chalcopyrite ZnSnAs2 (I-42d), at 6 GPa by r2SCAN → V/N 23.3 Å³/atom; vs lab value: ZnSnAs2 (I-42d) at ambient pressure: volume 25.04 Å³/atom (diffraction)
C2HfTa (P4/mmm) by r2SCAN → V/N 11.7 Å³/atom
MgO7Zn6 (C2/m) by PBEsol → V/N 9.7 Å³/atom
zirconium monosilicide (P63/mmc), -1.6% biaxial strain in the (0001) plane by PET-OMat-S (machine-learned potential) → V/N 20.4 Å³/atom; vs lab value: unstrained ZrSi (Cmcm): volume 17.49 Å³/atom (diffraction)
B4Co3Fe5 (Cm) by LDA → V/N 8.3 Å³/atom
CSi7 (R3), +0.8% biaxial strain in the (0001) plane by PET-MAD-S 1.6 (machine-learned potential) → V/N 16.0 Å³/atom
InGa2AlSb4 (Pm) by PBE → V/N 31.7 Å³/atom
bismite (bismuth trioxide) by r2SCAN → V/N 16.6 Å³/atom; vs lab value: volume 16.47 Å³/atom (diffraction)
BiCrLiO4 (P4322) by PBE+U → V/N 13.1 Å³/atom
alpha-calcium metal, at 1 GPa by MACE-MPA-0 (machine-learned potential) → V/N 40.2 Å³/atom; vs lab value: Ca (Fm-3m) at ambient pressure: volume 43.93 Å³/atom (298 K, diffraction)
niobium metal (Fm-3m) by PBEsol → V/N 18.0 Å³/atom; vs lab value: Nb (Im-3m): volume 18.07 Å³/atom (diffraction)
W3MoGe3Si5 (P4mm), +1.2% biaxial strain in the (001) plane by PBEsol → V/N 14.2 Å³/atom
ordered Ge0.25Si0.75C (Cm) by r2SCAN → V/N 10.9 Å³/atom
half-Heusler CoSbZr by MACE-MPA-0 (machine-learned potential) → V/N 18.8 Å³/atom
Mg2Zn4SSe5 (P3m1) by PW91 → V/N 24.0 Å³/atom
Ge3O8Zr (C222) by PBEsol → V/N 11.5 Å³/atom